Simulation summary

Q: What does GGA-PBEsol give for Rb2YbCl4 (space group I4/mmm, #139)?
A: The formation energy is -2.15 eV atom⁻¹.

Task: estimate the MACE-MPA-0 (machine-learned potential) result for CrRh2 (space group Immm) (remark: not the ground state).
Answer: shear modulus (VRH average) 123.1 GPa, VRH Young's modulus 313.0 GPa, VRH Poisson's ratio 0.271, polycrystalline longitudinal sound velocity 6.087 km s⁻¹, polycrystalline transverse sound velocity 3.409 km s⁻¹ and Debye temperature (elastic) 474.8 K

Q: What does GGA-PBEsol give for BaMnGe (space group P4/nmm, #129) (P = 4 GPa)?
A: The lattice parameter a is 4.006 angstrom, the unit-cell parameter c is 7.924 angstrom, the mass density is 6.917 g cm⁻³, the ⟨d_NN⟩ is 2.671 angstrom, the min. Ba–1NN distance is 3.168 angstrom and the largest Ba–ligand distance in the first coordination shell is 3.168 angstrom.
Experimentally, BaMnGe (P4/nmm) at ambient pressure has a = 4.5, c = 7.92 Å (diffraction).

Task: estimate the MS-PBEl result for CaF2 (space group Pnnm).
Answer: formation energy -3.81 eV atom⁻¹
In the lab, CaF2 (Fm-3m) shows a formation enthalpy of -1220 kJ/mol (298 K).

Q: What does r²SCAN give for Y2Au2Sn (space group Immm, #71)?
A: The lowest Γ-point phonon frequency excluding acoustic modes (imaginary reported as negative) is 28.11 cm-1.

Task: estimate the r²SCAN result for Rb2MoI4Br2 (space group I4/mmm, #139).
Answer: atomic volume 38.9 Å³/atom

Q: What does r²SCAN give for La2RhAu (space group R3m, #160)?
A: The phonon-induced electrical resistivity parallel to the basal plane at 300 K is 59.78 uOhm cm, the phonon-induced electrical resistivity in the c direction at 300 K is 68.87 uOhm cm, the λ is 0.407 and the conduction-electron mean free path at 300 K is 4.980 nm.

Task: estimate the GGA-PBEsol result for Bi2O2Se (space group I4/mmm, #139) (remark: without LO-TO splitting).
Answer: top zone-centre optical mode 433 cm-1

Task: estimate the GGA-PBEsol result for ordered Ga0.25In0.75As (space group P2/m, #10).
Answer: atomic volume 21.9 Å³/atom

Task: estimate the r²SCAN result for Li2Ba2PAs (space group P-6m2, #187).
Answer: lattice parameter a 4.566 angstrom, unit-cell parameter c 8.790 angstrom, mass density 4.127 g cm⁻³ and ⟨d_NN⟩ 2.894 angstrom

Task: estimate the r²SCAN result for chalcopyrite CuGaS2 ((001) in-plane biaxial strain of +1.5%) (remark: without LO-TO splitting).
Answer: top zone-centre optical mode 353 cm-1
Experimentally, unstrained CuGaS2 (chalcopyrite, I-42d) has a highest zone-centre phonon of 372 cm⁻¹ (Raman spectroscopy).

Task: estimate the GFN1-xTB (tight binding) result for 3R-MoSe2 (uniaxial [0001] strain of -0.8%) (remark: doubtful: it relaxed to a cell whose proportions differ from the given one's by over 8%).
Answer: elastic strain energy 0.263 meV per atom and uniaxial stress (+ tensile, − compressive) -0.542 GPa

Task: estimate the HSE result for Nb3Ru (space group Fm-3m, #225) (P = 10 GPa).
Answer: N(E) within ~0.2 eV of E_F 0.438 states/eV per atom and average band velocity magnitude at E_F 6.695 10⁵ m/s

Task: estimate the TM result for ordered Sc0.5Ga0.5N (space group R-3m, #166) (uniaxial [0001] strain of +2%).
Answer: atomic volume 10.6 Å³/atom

Q: What does DFT-LDA give for BaCu (space group P6_3/mmc, #194)?
A: The atomic volume is 31.8 Å³/atom.

Q: What does GGA-PBEsol give for GeSi3 (space group P-4m2) (remark: without LO-TO splitting)?
A: The top zone-centre optical mode is 487 cm-1.
Measurements on Si0.75Ge0.25 (diamond-type random alloy, Fd-3m) find a highest zone-centre phonon of 502 cm⁻¹ (film, 300 K, Raman scattering).